First-principles data

At the HSE06 level, cubic Lu3SnC in Pm-3m (fixed Sc3SnC cell) shows a density of states within about 0.2 eV of the Fermi energy of 0.302 states/eV per atom. At the HISS+SOC level, hexagonal W4AlC2As in P-6m2 shows a density of states within about 0.2 eV of the Fermi energy of 0.468 states/eV per atom. At the HSE06 level, rhombohedral BaPdZnIn in R3m shows an E_f of -0.56 eV/atom. At the SCAN level, monoclinic In2Ga4N4SbAs in C2 (remark: doubtful: it includes the strain energy of another functional's geometry) shows an E_f of -0.13 eV/atom. At the r2SCAN level, Cd4SSe3 in Cm shows a volume of 28.0 Å3/atom. At the B1WC level, defect chalcopyrite mercury gallium sulfide shows a calculated band gap Eg of 2.59 eV. In experiments on it, the band gap is 2.84 eV (300 K, same data interpreted as direct gap, unpolarized, optical measurements). At the EAM (force field) level, cubic PdAg in Fd-3m shows an energy per atom referenced to the CuPt-type structure of 0.340 meV atom⁻¹. At the r²SCAN+D3(BJ) level, rhombohedral lithium aluminium oxide in R-3m shows a calculated band gap Eg of 4.63 eV. At the r2SCAN level, tetragonal CaAlIn in I4/mmm shows a density of states within about 0.2 eV of the Fermi energy of 0.464 states/eV per atom, a directionally averaged bare plasma frequency of 4.767 eV, a Drude plasma frequency for light polarized in the basal plane of 5.208 eV, an ωp ∥ c of 3.731 eV, a direction-averaged ρλ of 16.34 10⁻¹⁶ Ω m² and a (ρλ)_ab of 13.96 10⁻¹⁶ Ω m². At the rMS-RPBEl level, tetragonal Ta4Nb4NiPd3 in I4mm (under 6 GPa) shows a density of states within about 0.4 eV of the Fermi energy of 0.752 states/eV per atom. According to r2SCAN, Sc2S3 in C2/m (-2.25% uniaxial strain along [010]) has a lattice parameter a of 13.88 Å, a length of lattice vector b of 3.636 Å, a cell length c of 8.664 Å, a crystallographic density Dx of 2.928 g/cm³, an average nearest-neighbor distance of 2.509 Å and a minimum first-shell distance around Sc of 2.446 Å. Experiment gives unstrained Sc2S3 (Fddd) a density of 2.89 g/cm³ (pycnometer). At the rev-vdW-DF2 level, CdI2-type hafnium(IV) selenide (uniaxially strained by +1.6% along [1-100], zero transverse strain) (remark: without LO-TO splitting) shows a highest-frequency Γ mode without LO–TO splitting of 219 1/cm. At the PBEsol level, monoclinic Ba3In2As4 in C2/m shows a frequency of the lowest Γ-point optical mode (negative values denote imaginary frequencies) of 45.95 1/cm. According to PBEsol, SnSi4C5 in I-4m2 has a Debye temperature ΘD from the average sound velocity of 879.8 K. At the Stillinger-Weber (force field) level, ZnTe in R3m shows a volume of 28.4 Å3/atom. In the lab, ZnTe (F-43m) shows a volume of 28.22 Å³/atom (diffraction). According to optB88-vdW, tetragonal TaAsO5 in P4/nmm has a calculated band gap Eg of 3.38 eV. At the LDA level, rhombohedral ordered InSe0.75S0.25 in R3m shows a hole conductivity effective mass (directional harmonic mean) of 0.112 m₀, a Hill shear modulus of 16.38 GPa, a VRH Young's modulus of 41.69 GPa, a stiffness matrix element C11 of 75.17 GPa and a stiffness matrix element C12 of 24.76 GPa. According to r2SCAN, tetragonal MgCdHg2Se4 in I-42m (uniaxially strained by +1.6% along [100], zero transverse strain) (remark: without LO-TO splitting) has a highest-frequency Γ mode without LO–TO splitting of 266 1/cm. According to r2SCAN, tetragonal Pt3ZnGa2 in P4/mmm has an E_f of -0.55 eV/atom. According to PET-OMat-S (machine-learned potential), orthorhombic Sc3NiCu2 in Cmmm has a volume of 16.7 Å3/atom. At the WC level, rhombohedral Ba2AgSb in R3m shows a volume of 41.3 Å3/atom. At the PBEsol level, monoclinic scandium orthoniobate in C2/c shows a frequency of the lowest Γ-point optical mode (negative values denote imaginary frequencies) of 111.4 1/cm, an average κL at 300 K of 3.860 W/m·K, an orientation-averaged phonon thermal conductivity at 300 K for isotopically pure material of 3.861 W/m·K, an orientationally averaged electronic relative permittivity εr,∞ of 5.691 and a directionally averaged long-wavelength refractive index of 2.386. At the r²SCAN+D3(BJ)-ATM level, rhombohedral Ga3BP4 in R3m (remark: doubtful: it includes the strain energy of another functional's geometry) shows an E_f of -0.33 eV/atom. According to HSE06, YCu2In in Fm-3m (on the lattice of HfCu2In) has a density of states within about 0.2 eV of the Fermi energy of 0.239 states/eV per atom and an average Fermi velocity of 8.474 10⁵ m/s.